DFT results

formula & symmetry & case & theory & remark & top optical phonon [cm⁻¹] & observed \\
\hline
rhombohedral KNbO3 & #160 & (0001) biaxial strain, ε = +1.6% & r²SCAN & without LO-TO splitting & 586 & unstrained KNbO3 (R3m): highest zone-centre phonon 600 cm⁻¹ (A1(TO) frequency) \\